Computed values

Calculations on rhombohedral ClNSr2 [R-3m] with r²SCAN yield a ρ_calc of 4.05 g/cm³, an energy above the lowest-energy combination of other phases of -95 meV/atom and an atomization energy per atom of 4.10 eV/atom. Calculations on a (100) slab of monoclinic Cs2Lu2O10Ti3 [C2/c] with r2SCAN+U+rVV10 yield a surface energy σ of 0.17 J m-2. With r²SCAN, we obtain for Ag3TaTe4 [Pm] (no spin) a ΔEf of -0.06 eV/atom. Calculations on cubic Cu3La3Se2Sn2 [I2_13] with r²SCAN yield a ΔEf of -0.94 eV/atom. With r2SCAN+U, we obtain for monoclinic Ca10CoCr9O40 [C2] a volume of 13.7 A^3/atom. With r²SCAN, we obtain for a (11-20) slab of rhombohedral Ca4Ga6O14 [R3m] an ionization energy of 5.01 eV. With r2SCAN+rVV10, we obtain for monoclinic Ag3In2O12P3 [C2/c] a magnetization M of 0.00 μ_B/atom. With r²SCAN, we obtain for rhombohedral O24ThY15 [R-3] a shear modulus of 64 GPa and a Young modulus of 169 GPa. Calculations on monoclinic LiMg3N4SrY [P2_1/m] with r²SCAN yield a volume of 13.2 A^3/atom. Calculations on cubic Li2O8Ti3Zn [P4_332] with PBEsol yield a volume of 10.5 A^3/atom. Calculations on rhombohedral RhTe6Zr2 [R-3m] with r²SCAN yield an energy above the lowest-energy combination of other phases of 40 meV/atom and a DOS at the Fermi level of 0.43 per eV per atom. With r²SCAN, we obtain for O at infinite dilution in trigonal Hf2NSc [P3m1] a heat of solution of oxygen on the nitrogen sublattice of -6.80 eV, a ΔH_sol(O on N site) at saturation of 0.21 eV and an O_N defect relaxation volume ΔV_rel of -2.0 Å^3. With HSE06, we obtain for Th2N2Te [P42/nmc] a calculated VBM–CBM gap of 2.40 eV. With r²SCAN, we obtain for a (210) slab of cubic O8Sr6Zr [Fm-3m] a surface energy σ of 1.05 J m-2. With r²SCAN, we obtain for monoclinic O6TeZr2 [P2_1] a ΔEf of -2.77 eV/atom. With r²SCAN, we obtain for a neutral vacant nitrogen site (Va_N) in cubic As3GeN4Sr12 [Im-3] (N-rich growth conditions) an E_form of 0.50 eV. With r²SCAN, we obtain for BaYCuSe3 [P21/m] a ΔEf of -1.82 eV/atom. Calculations on Cu at infinite dilution in trigonal Al4C11Nb4Si4 [P3m1] with r²SCAN yield a dilute heat of solution of Cu of 2.11 eV, an enthalpy of dissolution per Cu atom at saturation of 2.27 eV, a ΔV_rel(Cu) of -0.9 Å^3 and a heat of solution at saturation minus that from the element of 0.16 eV. With vdW-DF-cx, we obtain for orthorhombic H2O6Sc2SeY2 [Cmmm] a volume of 14.3 A^3/atom. Calculations on orthorhombic Ca9In2O12 [Cmcm] with HSE06 yield a calculated smallest direct band-gap energy Eg,dir of 4.19 eV. Calculations on CrVO4-type GaO4P with r²SCAN yield a volume of 10.3 A^3/atom. In the lab, GaO4P (P3121) shows a volume of 12.60 Å³/atom (173 K, diffraction). Calculations on monoclinic BaLiMgN3Si [C2/m] with r2SCAN+rVV10 yield a volume of 13.2 A^3/atom. Calculations on tetragonal Al2GaIr4RbSi [P4/nmm] with r²SCAN yield a bulk modulus K of 30 GPa. Calculations on Sc3MgB4H [P3m1] with r²SCAN yield an average surface energy γ_avg of the Wulff particle of 1.03 J m-2, a Wulff area ratio A_{hkl}/A_total for the dominant form of 62 %, an equilibrium morphology flatness of 3.54, an elongation of the equilibrium crystal shape of 1, an equilibrium crystal shape (ECS) sphericity Ψ of 0.72 and a formation energy of a 5-nanometer particle of -0.546 eV/atom. Calculations on BaIrSi [P4/nmm] with PBEsol yield a volume of 26.8 A^3/atom. Calculations on a (101) slab of tetragonal Al3P2Sb [I-4m2] with r2SCAN+rVV10 (remark: may be polar) yield a surface energy σ of 1.11 J m-2. With r²SCAN, we obtain for Ti2V3CrB2C4 [Pmmn] a shear modulus of 210 GPa and a Young modulus of 508 GPa. Calculations on tetragonal IrO6Re2 [P4_2/mnm] with r²SCAN yield a ΔEf of -1.33 eV/atom. Calculations on monoclinic Cd15GaPTe31Zn16 [Cm] with HSEsol yield a calculated VBM–CBM gap of 1.69 eV. With HSE06, we obtain for tetragonal GaNbO6Sr2 [I4/m] a calculated VBM–CBM gap of 4.96 eV. When it is measured, the band gap is 3.8 eV (powder, diffuse reflectance). Calculations on a (100) slab of luzonite-type In0.25Ga0.75As with RPBE (remark: relaxed again to a volume 9% larger than its try's) yield an energy of carbon adsorption with the revised Perdew–Burke–Ernzerhof (RPBE) functional of 4.27 eV. With RPBE, we obtain for a (001) slab of orthorhombic Co2InTh2 [Immm] a ΔE_ads of undissociated N2 at the RPBE level of -0.82 eV.